Computed values

GFN1-xTB (tight binding) predicts that NbMo3S7Se (P3m1) (remark: doubtful: it relaxed to a cell whose proportions differ from the given one's by over 8%) has an average DOS within approximately ±0.4 eV of the Fermi level of 0.235 states/eV per atom.

r2SCAN meta-GGA predicts that marcasite ferrous disulfide (No. 58) (+2% biaxial strain in the (001) plane, other dimensions held) (remark: without LO-TO splitting) has an ω_max(Γ) of 426 cm⁻¹. Experiment gives unstrained FeS2 (Pnnm) a highest zone-centre phonon of 455 cm⁻¹ (Raman scattering).

DFT (PBEsol) predicts that sulvanite Cu3NbS4 (P-43m) has an ε(0) of 7.1.

PET-OMat-S+D3(BJ) (machine-learned potential) gives Zn2SrBaO2S2 (No. 38) (-2.25% biaxial strain in the (001) plane) a strain-induced change in total energy of 8.040 meV per atom and an average in-plane stress (σ_xx + σ_yy)/2 (tensile > 0) of -3.251 GPa.

PBE+D3(BJ) gives elemental phosphorus (No. 64) (at 0.5 GPa) an average DOS within approximately ±0.2 eV of the Fermi level of 0.060 states/eV per atom.

r2SCAN meta-GGA gives CuHf3 (No. 221) a heat of formation of 0.13 eV per atom.

r2SCAN meta-GGA gives a two-dimensional crystal of hafnium(IV) sulfide (+1.5% biaxial strain in its plane) a theoretical direct gap E_g,dir of 2.446 eV.

DFT (PBEsol) predicts that NbRuSr2O6 (No. 123) (+2% uniaxial strain along [001]) has a net spin moment of 0.09 μB/atom.

r2SCANh gives dysprosium orthotantalate (No. 13) (remark: not the ground state) a largest atomic spin magnetic moment of 4.939 μB.

revPBE predicts that Nb3Ta2C5 (No. 71) (+1.5% uniaxial strain along [100]) has a V/N of 11.4 Å³/atom.

DFT (PBE) predicts that ScHfMg2Ca2Ge4 (No. 38) (+1.6% biaxial strain in the (001) plane) has a theoretical VBM–CBM gap of 0.00 eV.

r2SCAN meta-GGA predicts that ZnHgS2 (No. 186) (+1.5% uniaxial strain along [1-100]) has a length of lattice vector a of 4.013 angstrom, a lattice parameter c of 26.41 angstrom, a theoretical density of 6.019 g/cm^3, an average nearest-neighbor distance of 2.390 angstrom, a smallest first-neighbour distance of sulfur of 2.314 angstrom and a longest S–X distance (X = first-shell neighbor) of 2.545 angstrom.

GFN1-xTB (tight binding) gives Ti3ZrO8 (No. 21) a V/N of 10.8 Å³/atom.

PBE+D3(BJ) predicts that Ga4Se3S (No. 156) (P3m1 order with 0% unlike pairs) has an energy measured from that of the P3m1 ordering with an unlike-pair fraction of 17% of 0.092 meV per atom.

MACE-MPA-0 (machine-learned potential) predicts that Pd2CoMn (No. 47) has a heat of formation of -0.07 eV per atom.

Stillinger-Weber (force field) gives Hg5S4Se (No. 8) a V/N of 25.7 Å³/atom.